Simulation summary

Mg8Hg3SnSe12 (P1) / HSEsol / calculated Eg 1.20 eV
CuCdVO4 (Cmcm) / DD-RSH-CAM with spin-orbit coupling / calculated Eg 3.42 eV
Rb2ErCl5 (Pnma, orthorhombic) / HSE06 (remark: 4f levels left out) / calculated Eg 6.25 eV
MgZn4Te5 (P3m1, trigonal) / DD-r2SCANH with spin-orbit coupling / calculated Eg 2.34 eV
CuAlGeSe4 (I-4, tetragonal) / HSE06 / calculated Eg 2.05 eV [measured: CuAlGeSe4 (tetragonal): band gap 2.25 eV]
glaserite-type Rb3NaRu2O8 / r2SCANh / calculated Eg 2.28 eV
Zn2TaN3 (Cmc21) / HSE06+D3 / calculated Eg 3.58 eV [measured: Zn2TaN3 (alloy, P63mc): band gap 2.4 eV (film, UV-Vis absorption)]
YInTe2 (R-3m, rhombohedral) / HSEsol / calculated Eg 0.14 eV
AuIn5Se8 (P-42m) / HSE06 / calculated Eg 0.91 eV
InSbSe (Pnma, orthorhombic) / HSEsol / calculated Eg 1.14 eV
Mg8GaIr7F48 (R-3, rhombohedral) / HSE06 / calculated Eg 0.00 eV
Cd2SnGeN4 (Pmn2_1, orthorhombic) / HSE06 / calculated Eg 0.96 eV
BaGa2Si2O8 (C2/c, monoclinic) / HSE06 / calculated Eg 6.00 eV
CdZn3Te4 (P-43m, cubic) / evGW0 / calculated Eg 2.40 eV
Cu2CdIn2Se5 (Cm, monoclinic) / HSE06 / calculated Eg 0.61 eV
Na2O (Fm-3m, cubic), non-spin-polarized / r2SCAN / calculated Eg 2.62 eV